CaPbF4 in P4/nmm, no. 129 was studied in r²SCAN+D3(BJ), where its theoretical smallest valence-to-conduction band gap at the same k-point equals 4.711 eV.

GeSi8C3 in Cm, no. 8 (+2% uniaxial strain along [001]) was studied in DFT-PBE, where its atomic volume equals 16 Å^3/atom.

Within DFT-PBEsol, AlAg in Cmmm, no. 65 is found to have a crystallographic density Dx of 6.778 g/cm^3, a nearest-neighbor distance averaged over all atoms of 2.699 Å, a lattice parameter a of 2.882 Å, a lattice parameter b of 5.024 Å, a c-axis lattice parameter of 4.564 Å and a mean distance d_avg of the 10 nearest atoms from the Al site of 2.814 Å.

Within DFT (LDA), Mo4S7Se in P3m1, no. 156 (-1.5% biaxial strain in the (0001) plane, other dimensions held) is found to have a hole conductivity effective mass (directional harmonic mean) of 1.002 m0.

ScVSn2 in Pmn2_1, no. 31 (spins alternating (001) planes) was studied in DFT-PBEsol, where its lattice parameter a equals 4.312 Å, its lattice parameter b equals 6.999 Å, its c-axis lattice parameter equals 5.453 Å, its crystallographic density Dx equals 6.726 g/cm^3 and its nearest-neighbor distance averaged over all atoms equals 2.764 Å.

La2InAl2Sb in Imm2 (-1% biaxial strain in the (001) plane) was studied in DFT-PBEsol, where its lattice parameter a equals 4.416 Å, its lattice parameter b equals 4.451 Å, its c-axis lattice parameter equals 15.77 Å, its crystallographic density Dx equals 6.091 g/cm^3, its nearest-neighbor distance averaged over all atoms equals 2.838 Å and its minimum first-shell distance around Al equals 2.551 Å.

Within DFT-PBEsol, iron palladium (FePd) in P6_3/mmc, no. 194 (+2% biaxial strain in the (0001) plane) is found to have a DOS within ~0.2 eV of EF of 0.832 states/eV per atom, a mean Fermi speed of 3.481 10⁵ m/s, a degree of spin polarisation around EF of -64.65 %, a largest atomic spin magnetic moment of 2.891 μB and an avg. in-plane stress (+ = tension) of 6.695 GPa. In experiments on unstrained FePd (P4/mmm), the ordered moment is 3.01 μB (powder, for Fe, neutron diffraction at room temperature).

Within DFT-PBEsol, Li3CrS4 in P-43m, no. 215 is found to have a net magnetization of 0.1 μ_B/atom.

MnFeNi6 in Fm-3m (-2.25% biaxial strain in the (001) plane) was studied in DFT-PBEsol, where its crystallographic density Dx equals 9.152 g/cm^3, its nearest-neighbor distance averaged over all atoms equals 2.420 Å, its minimum first-shell distance around Mn equals 2.420 Å, its first-shell Mn bond distance (max.) equals 2.479 Å and its ε⊥ (normal to the (001) plane) equals 2.471 %.

Within HSE06@PBE, WMoTe4 in P-6m2, no. 187 (at 1 GPa) is found to have a theoretical smallest valence-to-conduction band gap at the same k-point of 1.471 eV.

Within HSE06@PBE, MgSnO2 in P4mm, no. 99 (at 4 GPa) is found to have a theoretical smallest valence-to-conduction band gap at the same k-point of 2.417 eV.

Within DFT (r2SCAN), paraelectric lithium metatantalate is found to have a hole conductivity effective mass (directional harmonic mean) of 1.728 m0.

Within PET-MAD-S 1.6 (machine-learned potential), NaCu3S2 in C2/m, no. 12 is found to have a bulk elastic modulus of 49 GPa.

Fe7Co in Im-3m was studied in DFT (r2SCAN) (remark: doubtful: it includes the strain energy of another functional's geometry), where its formation energy per atom equals -0.1 eV atom⁻¹.

Within SevenNet-0 (machine-learned potential), wurtzite GeC in P63mc (started as wurtzite) is found to have a formation energy per atom of 0.4 eV atom⁻¹.

PbSn4Te5 in I4/mmm (+2% biaxial strain in the (100) plane) was studied in DFT (LDA), where its atomic volume equals 32 Å^3/atom.

Within LDA (VWN), TaSnSe4 in P-6m2, no. 187 is found to have a theoretical electronic band gap of 0.0 eV.

ScNbVMo in Pm (+2.25% uniaxial strain along [100]) was studied in DFT-PBE, where its lattice parameter a equals 2.890 Å, its crystallographic density Dx equals 6.890 g/cm^3, its nearest-neighbor distance averaged over all atoms equals 2.690 Å, its minimum first-shell distance around Sc equals 2.774 Å and its average lateral strain equals -0.824 %.

NaCl-type lanthanum monoarsenide (at 4 GPa) was studied in PET-OMat-S (machine-learned potential) (remark: without LO-TO splitting), where its highest-frequency Γ mode without LO–TO splitting equals 127 1/cm.

Within TPSS, hafnium mononitride (HfN) in P6_3/mmc, no. 194 (remark: doubtful: the k-mesh, or the interpolation on it, may be too coarse) is found to have a DOS within ~0.2 eV of EF of 0.257 states/eV per atom and a mean Fermi speed of 5.342 10⁵ m/s.

Cd4HgS5 in P3m1, no. 156 (P3m1 order with 10% unlike pairs) was studied in PW91, where its theoretical electronic band gap equals 0.5 eV.

Within DFT-PBEsol, Al3GaN4 in Pm-3m, no. 221 (+2.25% biaxial strain in the (001) plane, other dimensions held) is found to have a lowest zone-center optical phonon frequency (negative if imaginary) of 200.2 1/cm, an average electronic part of the relative permittivity of 6.043 and a mean long-wavelength refractive index of 2.458.

Within SCAN, TaCr3VN5 in Cm (+3.6% uniaxial strain along [010]) is found to have an atomic volume of 9 Å^3/atom.

Within GW (G0W0 from PBEsol), calcium nitride chloride (Ca2NCl) in P-3m1, no. 164 is found to have a theoretical smallest valence-to-conduction band gap at the same k-point of 3.438 eV.

Pd2In3 in P-3m1, no. 164 was studied in DFT-PBE, where its theoretical electronic band gap equals 0.0 eV.

Within MEAM (force field), Ni3Pd in Fm-3m, no. 225 (at 8 GPa) is found to have a lowest zone-center optical phonon frequency (negative if imaginary) of 234.6 1/cm.

anhydrous lithium hydroxide (LiOH) in R3m, no. 160 was studied in PBE0, where its theoretical electronic band gap equals 7.5 eV.

CuGaCl4 in Cmmm (at 8 GPa) was studied in MACE-MPA-0 (machine-learned potential), where its atomic volume equals 19 Å^3/atom. When CuGaCl4 (P-42c) at ambient pressure is measured, the volume is 24.90 Å³/atom (288 K, diffraction).

Within optB88-vdW, Cs2Sn2Cl3Br3 in Pmm2, no. 25 is found to have a hole conductivity effective mass (directional harmonic mean) of 0.126 m0.

Within DFT (r2SCAN), CsCu4Se3 in P4/mmm is found to have a DOS within ~0.2 eV of EF of 0.448 states/eV per atom.

Within GW (G0W0 from PBEsol), WO3 in Pm-3m (+0.75% biaxial strain in the (001) plane) is found to have a theoretical electronic band gap of 1.0 eV. Experimentally, unstrained WO3 (P21/c) has a band gap of 2.6 eV (bulk).

Zr2CSn MAX phase in P63/mmc (+1.5% biaxial strain in the (0001) plane) was studied in revTPSS, where its DOS within ~0.2 eV of EF equals 0.380 states/eV per atom.